First-principles data

According to DFT (PBEsol), a phosphorus atom occupying a carbon lattice site in Cs2MnFeC6N6 (I4/mmm) (1 in 12) has a cell parameter a of 7.080 angstrom, a c lattice constant of 9.933 angstrom, a mean nearest-neighbor distance dNN of the dopant site of 1.560 angstrom and a lattice volume change on a per-atom basis of 1.946 %.
According to r2SCAN+D3(BJ), SbAsSe (C2/m) has a cell parameter a of 5.732 angstrom, a b lattice parameter of 5.574 angstrom, a c lattice constant of 9.943 angstrom, a calculated density of 5.764 g/cm^3, an average distance from each atom to its closest neighbor of 2.571 angstrom and a mean separation ⟨d⟩ between antimony and its 5 closest neighbors of 2.844 angstrom.
According to r2SCAN meta-GGA, intermetallic Pd3Ag5 (Cmmm) has a cell parameter a of 7.891 angstrom, a b lattice parameter of 8.115 angstrom and a c lattice constant of 4.072 angstrom.
At the r2SCAN+D3(BJ) level, Sb substituting for Zn (site 1 of 2) in Sn3ZnO4 (Amm2) (1 in 4) shows a cell parameter a of 3.722 angstrom, a b lattice parameter of 7.592 angstrom, a c lattice constant of 18.68 angstrom, an average nearest-neighbor distance at the 4-coordinate dopant site of 2.086 angstrom and a lattice volume change on a per-atom basis of -3.570 %.
According to r2SCAN+rVV10, Co3NiSe8 (C2/m) has a cell parameter a of 10.16 angstrom, a b lattice parameter of 6.978 angstrom, a c lattice constant of 7.872 angstrom, a calculated density of 6.733 g/cm^3, an average distance from each atom to its closest neighbor of 2.353 angstrom and an angle between the a and c axes of the conventional cell of 129.9 °.
At the r2SCAN meta-GGA level, a palladium atom occupying a nickel lattice site (site 1 of 2) in strontium nickel oxide (SrNi4O8) (R-3m) (1 in 8) shows a cell parameter a of 5.734 angstrom, a c lattice constant of 17.73 angstrom, an average nearest-neighbor distance at the 6-coordinate dopant site of 1.977 angstrom and a lattice volume change on a per-atom basis of 0.741 %.
At the r2SCAN meta-GGA level, a sulfur atom occupying an arsenic lattice site in ZB indium arsenide (1 in 16) shows a cell parameter a of 6.120 angstrom, an average nearest-neighbor distance at the 4-coordinate dopant site of 2.677 angstrom and a lattice volume change on a per-atom basis of 0.646 %.
According to r2SCAN meta-GGA, Al substituting for Co in Fe6CoGe (P4/mmm) (1 in 4) has a cell parameter a of 4.067 angstrom, a c lattice constant of 5.763 angstrom, an average nearest-neighbor distance at the 8-coordinate dopant site of 2.524 angstrom and a lattice volume change on a per-atom basis of 0.446 %.
At the r2SCAN meta-GGA level, a beryllium atom occupying a silicon lattice site in linzhiite (iron disilicide) (1 in 16) shows a cell parameter a of 2.669 angstrom, a c lattice constant of 5.111 angstrom, an average nearest-neighbor distance at the 5-coordinate dopant site of 2.343 angstrom and a lattice volume change on a per-atom basis of -0.783 %.
At the DFT (PBEsol) level, Cu2SnSSe2 (Cm) shows a cell parameter a of 6.784 angstrom, a b lattice parameter of 11.80 angstrom and a c lattice constant of 6.495 angstrom.
According to r2SCAN meta-GGA, K2TlFeO4 (I-4) (remark: not the ground state) has a cell parameter a of 5.971 angstrom, a c lattice constant of 7.734 angstrom, a calculated density of 4.847 g/cm^3, an average distance from each atom to its closest neighbor of 2.121 angstrom and a mean separation ⟨d⟩ between potassium and its 4 closest neighbors of 2.706 angstrom.
According to r2SCAN meta-GGA, a boron atom occupying a germanium lattice site (site 10 of 12) in tin germanide (SnGe3) (Cm) (1 in 36) has a cell parameter a of 7.182 angstrom, a b lattice parameter of 4.148 angstrom, a c lattice constant of 27.34 angstrom, an average nearest-neighbor distance at the 4-coordinate dopant site of 2.200 angstrom and a lattice volume change on a per-atom basis of -2.010 %.
At the r2SCAN meta-GGA level, titanium germanide (Ti2Ge) (P4/nmm) shows a cell parameter a of 3.697 angstrom and a c lattice constant of 7.128 angstrom.
At the r2SCAN meta-GGA level, a zinc atom occupying a silver lattice site (site 3 of 4) in silver tungstate (Pnnm) (1 in 16) shows a cell parameter a of 6.223 angstrom, a b lattice parameter of 10.08 angstrom, a c lattice constant of 11.90 angstrom, an average nearest-neighbor distance at the 2-coordinate dopant site of 1.993 angstrom and a lattice volume change on a per-atom basis of -1.445 %.
Experiment gives BaSi2 (P-3m1) a = 4.065, c = 5.347 Å (polycrystal, powder XRD). At the r2SCAN meta-GGA level, trigonal barium disilicide shows a cell parameter a of 4.057 angstrom and a c lattice constant of 5.369 angstrom.
According to r2SCAN meta-GGA, a germanium atom occupying an aluminum lattice site (site 2 of 7) in intermetallic Ni4Cu3Al7 (Amm2) (7.14% Ge) has a cell parameter a of 2.942 angstrom, a b lattice parameter of 4.083 angstrom, a c lattice constant of 28.52 angstrom, an average nearest-neighbor distance at the 8-coordinate dopant site of 2.489 angstrom and a lattice volume change on a per-atom basis of 0.402 %.
According to r2SCAN meta-GGA, Pb substituting for Al (8-fold site) in RuRh2Al3 (P4/mmm) (1 in 12) has a cell parameter a of 3.019 angstrom, a c lattice constant of 8.984 angstrom, an average nearest-neighbor distance at the 8-coordinate dopant site of 2.672 angstrom and a lattice volume change on a per-atom basis of 3.387 %.
According to r2SCAN meta-GGA, a silicon atom occupying an aluminum lattice site in scandium indium aluminum nitride (Sc3InAl2N6) (Pmmm) (1 in 8) has a cell parameter a of 3.074 angstrom, a b lattice parameter of 4.494 angstrom, a c lattice constant of 9.327 angstrom, an average nearest-neighbor distance at the 6-coordinate dopant site of 2.075 angstrom and a lattice volume change on a per-atom basis of 0.829 %.
In the lab, AgBi2Se3Cl (P21/m) shows a = 7.974, b = 4.107, c = 11.135 Å (X-ray diffraction, on the paper's own axes). At the DFT (PBEsol) level, AgBi2Se3Cl (P2_1/m) shows a cell parameter a of 7.956 angstrom, a b lattice parameter of 4.085 angstrom, a c lattice constant of 11.04 angstrom, a calculated density of 7.627 g/cm^3, an average distance from each atom to its closest neighbor of 2.784 angstrom and an angle between the a and c axes of the conventional cell of 104.4 °.
According to r2SCAN meta-GGA, an iridium atom occupying a tin lattice site in chalcopyrite zinc tin arsenide (I-42d) (25% Ir) has a cell parameter a of 5.812 angstrom, a c lattice constant of 11.54 angstrom, an average nearest-neighbor distance at the 4-coordinate dopant site of 2.378 angstrom and a lattice volume change on a per-atom basis of -3.701 %.
According to r2SCAN meta-GGA, Cu2InO4 (I41/a) has a cell parameter a of 5.495 angstrom and a c lattice constant of 9.531 angstrom.
According to DFT (PBEsol), a copper atom occupying a cobalt lattice site in intermetallic CoNi2 (I4/mmm) (1 in 9) has a cell parameter a of 2.443 angstrom, a c lattice constant of 10.45 angstrom, an average nearest-neighbor distance at the 12-coordinate dopant site of 2.463 angstrom and a lattice volume change on a per-atom basis of 0.343 %.
According to r2SCAN meta-GGA, Zn substituting for Ga in VGa2Al8 (P-1) (1 in 6) has a cell parameter a of 3.814 angstrom, a b lattice parameter of 6.500 angstrom, a c lattice constant of 7.337 angstrom, an average nearest-neighbor distance at the 12-coordinate dopant site of 2.825 angstrom and a lattice volume change on a per-atom basis of -0.400 %.
According to r2SCAN meta-GGA, a silicon atom occupying a tin lattice site in tin germanide (SnGe5) (P2_1/m) (1 in 8) has a cell parameter a of 7.119 angstrom, a b lattice parameter of 4.102 angstrom, a c lattice constant of 10.05 angstrom, an average nearest-neighbor distance at the 4-coordinate dopant site of 2.429 angstrom and a lattice volume change on a per-atom basis of -1.330 %.